K2Zn4Mn2Si4O15 (Imm2): theory against experiment

Volume. Calculations give 13.71 Å³/atom with r²SCAN+U and 13.82 Å³/atom with hybrid DFT (HSE06). In the lab it is 13.65 Å³/atom (diffraction).